Computed values

PtAgCuGa in Pmmm, No. 47 / SevenNet-l3i5 (machine-learned potential) / formation energy per atom: -0.24 eV/atom
LiBS2 in R3m, No. 160 / PET-OMat-S (machine-learned potential) / formation energy per atom: -0.54 eV/atom
In2GaAs3 in Imm2, No. 44, +4.5% [001]/[100] shear strain / PBE / elastic strain energy: 6.418 meV per atom / τ: 1.674 GPa
HfNiGe in F-43m, No. 216 / PBEsol (remark: without LO-TO splitting) / top zone-centre optical mode: 250 cm^-1
Li2TiF6 in P42/mnm / PBEsol / theoretical energy gap: 4.51 eV
Ti4Ni7Ge6 in Im-3m, No. 229 / PW91 / total magnetic moment per atom: 0.00 μ_B/atom
B2 YCu / rSCAN / V/N: 20.7 A^3/atom
HfNb7N8 in Pmmm, No. 47 / PBEsol / DOS within ~0.4 eV of E_F: 0.452 states/eV per atom
MgTe in P63/mmc, No. 194, 2 GPa / LDA / volumetric change: -4.311 %
BiSbAs2O10 in P-1, +2% biaxial strain in the (100) plane, other dimensions held / WC / m_e*: 0.81 m_e
La2PtAu in Amm2, No. 38, +3.6% [010]/[100] shear strain / PBE / DOS within ~0.2 eV of E_F: 0.821 states/eV per atom
SiGe5N8 in Pm, No. 6, uniaxial strain ∥ [001]: +0.75% / PBEsol / a: 7.967 Å / unit-cell edge length b: 3.052 Å / c: 8.048 Å / ρ_calc: 4.941 g/cm^3 / nearest-neighbor distance averaged over all atoms: 1.809 Å / shortest Ge–X distance (X in the first shell): 1.824 Å
LaB6 in Pm-3m, +1.5% biaxial strain in the (001) plane / PET-OMat-S (machine-learned potential) / V/N: 10.5 A^3/atom [experiment: unstrained LaB6 (Pm-3m): volume 10.26 Å³/atom (diffraction)]
V3CrO8 in C2/m, No. 12, -1.5% (100) biaxial strain / PET-OMat-S (machine-learned potential) / elastic strain energy: 3.122 meV per atom / half-trace of the in-plane stress tensor (compression negative): -3.783 GPa
PbSnPCl in R3m, No. 160 / PBEsol / formation energy per atom: -0.41 eV/atom
Nb3TiN4 in P-6m2 / PBE / DOS within ~0.2 eV of E_F: 0.350 states/eV per atom
layered perovskite Sr2MoO4 in I4/mmm, No. 139, 4 GPa / PBEsol / volumetric change: -2.506 %
Mg3SSe2 in P3m1, -0.5% uniaxial strain along [11-20] / PBE / a: 4.166 Å / c: 10.23 Å / ρ_calc: 2.852 g/cm^3 / nearest-neighbor distance averaged over all atoms: 2.525 Å / shortest Mg–X distance (X in the first shell): 2.465 Å / longest Mg bond length in the first coordination shell: 2.593 Å
PdNi3Si4 in Pm, No. 6 / PET-OMat-S (machine-learned potential) / G_Hill: 60.41 GPa / modulus of elasticity (Hill average): 160.7 GPa
GeO in Cmc21, at 4 GPa / rev-vdW-DF2 / V/N: 13.5 A^3/atom
Ag2TaNbO6 in R3, No. 146 / PBE / V/N: 12.5 A^3/atom
PbTiO3 in R3m, No. 160, uniaxial strain ∥ [0001]: +2% / r2SCAN / V/N: 12.6 A^3/atom [experiment: unstrained PbTiO3 (P4mm): volume 12.66 Å³/atom (90 K, diffraction)]
Cu2GaAlO4 in P-3m1, No. 164 / r2SCAN / second-order elastic constant C33: 557.0 GPa / second-order elastic constant C44: 36.85 GPa
spinel Si3N4 / TASK / theoretical energy gap: 4.87 eV [experiment: band gap 4.8 eV (c (cubic))]
Ge7Se6Te in C2/m, No. 12 / LDA / G_Hill: 51.83 GPa / modulus of elasticity (Hill average): 123.9 GPa / Voigt-Reuss-Hill Poisson ratio ν_VRH: 0.195 / v_L (polycrystal): 4.742 km s⁻¹ / transverse sound velocity v_t of the polycrystalline aggregate: 2.919 km s⁻¹ / θ_D from the mean sound velocity: 344.1 K
HfZr2CN2 in P3m1, No. 156 / PBE (remark: without LO-TO splitting) / top zone-centre optical mode: 592 cm^-1
Ba2ZrTiO6 in P4/mmm, -1.6% uniaxial strain along [110] / rigid-ion Morse (force field) / elastic strain energy: 2.803 meV per atom / uniaxial stress (+ tensile, − compressive): -4.074 GPa
Ti2NbCN2 in Amm2 / LDA / theoretical energy gap: 0.00 eV
Ge3N4 in I-43d / LDA / G_Hill: 115.1 GPa / modulus of elasticity (Hill average): 290.6 GPa / second-order elastic constant C11: 290.5 GPa / second-order elastic constant C12: 160.8 GPa / second-order elastic constant C44: 168.9 GPa [experiment: Ge3N4 (γ, spinel, Fd-3m): shear modulus 141 GPa (nanoindentation)]
C54-TiSi2, 5 GPa / r2SCAN / V/N: 13.5 A^3/atom [experiment: TiSi2 (Fddd) at ambient pressure: volume 14.14 Å³/atom (diffraction)]
HfZr3S8 in P4/mmm, No. 123 / PBEsol / ρ_calc: 4.992 g/cm^3 / nearest-neighbor distance averaged over all atoms: 2.671 Å / a: 4.369 Å / c: 12.35 Å / avg. NN distance at the S site (4 neighbors): 2.675 Å
NiAgIn in P3m1, No. 156, uniaxial strain ∥ [1-100]: +2% / PBEsol / theoretical energy gap: 0.00 eV